Calculated properties

Compound	Symmetry	Method	Remark	Volume [Å³ per atom]	observed
Hg2Zn3Se4Te	#8	Stillinger-Weber (force field)	-	26	-
CsKLaBiSe4	#10	HSE	-	34	-
NiWO4	P2/c	MACE-MPA-0 (machine-learned potential)	not the ground state	11	volume 10.65 Å³/atom (diffraction)
AuIn4Sb	#166	GGA-PBEsol	-	27	-
YRuSn3	I4mm	mBEEF	-	24	-
K2SrCd2O4	#12	r²SCAN	-	19	-
ZrAgIn2	#123	GGA-PBEsol	-	20	-
EuZn2Sn2	P4/nmm	r²SCAN	-	24	-
CaBiO2I	Cmcm	MACE-MPA-0+D3(BJ) (machine-learned potential)	-	21	-
PtSbSe	#156	GGA-PBEsol	-	21	-
Ir3Rh3Al2	Pmmm	HSE	-	14	-
Ga3AlAs4	#156	r²SCAN	-	23	-